First-principles data

Ga (Pa-3) by HSE03 → calculated bandgap energy 0.00 eV [experiment: Ga (Cmce): band gap = 0 eV (a metal, no gap)]
SrAg<sub>2</sub>Sn<sub>3</sub> (P6/mmm) by HSE06 → calculated bandgap energy 0.00 eV
TaMoW<sub>6</sub> (Cmmm) by r2SCAN → calculated bandgap energy 0.00 eV
In<sub>4</sub>Al<sub>3</sub>P<sub>5</sub>As<sub>2</sub> (R3m), P = 4 GPa by PBEsol → calculated bandgap energy 0.90 eV
ordered In<sub>0.5</sub>Al<sub>1.5</sub>BN<sub>3</sub> (P3m1), P = 10 GPa by GW (G0W0 from PBE) → calculated bandgap energy 2.17 eV
NaC (Immm) by LDA → calculated bandgap energy 3.28 eV
SnMoSSe<sub>3</sub> (Pm) by HSE12s → calculated bandgap energy 0.00 eV
KLiWO<sub>4</sub> (I-4) by PBE0 → calculated bandgap energy 7.18 eV